Simulation summary

When the (001) surface plane of Nb₅Se₄ (I4/m) (5.1 Å thick) is calculated with MS0, the calculated bandgap is 0.0 eV. When bulk Nb5Se4 (I4/m) is measured, the band gap is 0 eV (a metal, no gap).
We ran HSE on the (101̄0) surface plane of Ru₅Ni (R32) (4.0 Å thick) and found that its calculated bandgap is 0.0 eV.
When Cs3RbBa4As2Sb2 (I4mm) is calculated with RS-DDH, the calculated bandgap is 1.5 eV.
We ran HSE12s on PtZn (Pmmn) and found that its calculated bandgap is 0.0 eV.
When the (112̄0) surface plane of barium hexafluoronickelate(IV) (BaNiF₆) (R3̄m) (3.7 Å thick) is calculated with HSE, the calculated bandgap is 4.2 eV.
We ran r²SCAN on the (101̄1) surface plane of calcium titanate (CaTiO₃) (R3̄) (17.4 Å thick) and found that its calculated bandgap is 4.0 eV. As measured, bulk CaTiO3 (orthorhombic perovskite, Pnma) has a band gap of 3.5 eV.
We ran HSE on the (010) surface of Ta2NiGe (P21/m) (3.6 Å film) and found that its calculated bandgap is 0.0 eV.
When MgCdSe2 (Cm) is calculated with HSE, the calculated bandgap is 2.4 eV.
We ran HISS+SOC on the (010) surface plane of magnesium ditelluride (MgTe₂) (Pnnm) (14.1 Å thick) and found that its calculated bandgap is 1.7 eV.
We ran N12-SX on the (010) surface plane of Cu₂CdSiSSe₃ (Cm) (11.9 Å thick) and found that its calculated bandgap is 2.1 eV.
When NbIr₈ (I4/mmm) is calculated with HSE, the calculated bandgap is 0.0 eV.
We ran sX-LDA on AgTl₃Te₂ (P2₁/c) and found that its calculated bandgap is 0.7 eV.
We ran DFT-LDA on TaAg₅Pt₃ (Imm2) and found that its calculated bandgap is 0.0 eV.
When PuZnGa (Imma) is calculated with LDA+SOC, the calculated bandgap is 0.0 eV.
When CaZrV₂O₈ (I4̄m2) is calculated with SG4, the calculated bandgap is 2.6 eV.
We ran HSE on the (11-20) surface of Y2LuScO6 (P-6m2) (7.2 Å film) and found that its calculated bandgap is 4.1 eV.
When Ca₆SeS₅ (C2/m) is calculated with GGA-PBEsol, the calculated bandgap is 2.1 eV.
When the (112̄0) surface plane of Fe₃Co₂Ni (P3m1) (4.9 Å thick) is calculated with r²SCAN (remark: not the ground state), the calculated bandgap is 0.0 eV.
We ran B1WC on MgZnAg₄Si₂S₈ (Amm2) and found that its calculated bandgap is 2.3 eV.
We ran r²SCAN on the (010) surface plane of KSr₂RuO₅ (Immm) (6.1 Å thick) (remark: not the ground state) and found that its calculated bandgap is 0.8 eV.
When Rb5CuBi2 (R-3m) is calculated with TASK, the calculated bandgap is 1.9 eV.
When a (11-20) film of ScCuO2 (about 10 Å thick, with In for the outermost Sc) is calculated with GGA-PBEsol, the calculated bandgap is 1.0 eV.
We ran HSE on SnHg3Se4 (I-42m) and found that its calculated bandgap is 0.7 eV.
When the (101) surface of Hf4CuGa (P4/mcc) (8.1 Å film) is calculated with HSE, the calculated bandgap is 0.0 eV.